Computed values

MoTiW2S8 (P3m1, No. 156), (0001) in-plane biaxial strain of -0.8% / r2SCAN+rVV10 / cell length a: 3.183 Å / lattice parameter c: 24.78 Å / crystallographic density Dx: 5.865 g/cm3 / mean distance to the closest neighbouring atom: 2.405 Å / shortest W nearest-neighbour distance: 2.410 Å / longest W–X distance (X = first-shell neighbor): 2.410 Å
Bi2Se2Te (R3m, No. 160), (0001) in-plane biaxial strain of +2% / GW (G0W0 from PBE) / theoretical band gap: 0.5 eV; vs measured: unstrained Bi2Se2Te (alloy, R-3m): band gap = 0.25 eV (ARPES at 10-80 K)
SrCd2H6 (C2/m) / r2SCAN / theoretical min. direct gap: 2.251 eV
MoWO6, sheet / GLLB-SC / electron effective mass m*: 0.65 m_e
Na2BePbP2 (P3m1), -3% biaxial strain in the (0001) plane, other dimensions held / HSE06 / theoretical band gap: 0.5 eV
GdNbO4 (I41/a), +1.2% biaxial strain in the (001) plane / PBEsol / cell length a: 5.283 Å / lattice parameter c: 10.93 Å / crystallographic density Dx: 6.840 g/cm3 / mean distance to the closest neighbouring atom: 1.960 Å / shortest Nb nearest-neighbour distance: 1.876 Å / longest Nb–X distance (X = first-shell neighbor): 1.876 Å
IrLuSi3 (I4mm, No. 107) / PET-OMat-S (machine-learned potential) / C44: 51.51 GPa / VRH Poisson's ratio: 0.347 / polycrystalline longitudinal sound velocity: 4.640 km/s / polycrystalline transverse sound velocity: 2.243 km/s / θD from elastic constants: 292.8 K
IrNb4Ti5 (P4/mmm, No. 123), at the lattice parameters of Ti5Mo4Ir / PET-OMAD-S (machine-learned potential) / polycrystalline shear modulus in the Voigt-Reuss-Hill approximation: 20.88 GPa / Hill-averaged Young's modulus: 60.29 GPa / C11: 203.7 GPa / C12: 189.4 GPa / C13: 150.7 GPa / C33: 222.2 GPa
Ag8Fe (I4/mmm, No. 139) / PET-OMat-S (machine-learned potential) / cell volume per atom: 17 Å3/atom
Sr2OTe (P4/nmm, No. 129), P = 2 GPa / HSE06 / theoretical min. direct gap: 2.745 eV / median optical excitation energy: 6.627 eV
In4LuLa3 (P4/mmm, No. 123) / PET-OMat-S (machine-learned potential) / lowest optical-branch frequency at the BZ center (negative for an imaginary mode): 40.85 cm-1
Hf2Zr2NbN5 (R-3m) / r2SCAN / E_f: -1.8 eV/atom
C7H3ClN2O2 (P-1), -1.6% uniaxial strain along [010] / DD-RSH-CAM / theoretical min. direct gap: 5.858 eV
alpha-KrF2 (I4/mmm, No. 139), P = 4 GPa / vdW-DF2 (remark: doubtful) / hole eff. mass (directional harmonic avg.): 2.423 m_e
Al4Ga2N3P3 (Cm, No. 8), +2% equibiaxial strain in (100), other strain components zero / AM05 / theoretical band gap: 0.2 eV
C4H16B5NO11 (P1, No. 1), +1.5% equibiaxial strain in (001), other strain components zero / r2SCAN+rVV10 (remark: doubtful: the cell isn't fully relaxed) / mean in-plane stress σ∥ (positive = tensile): 0.656 GPa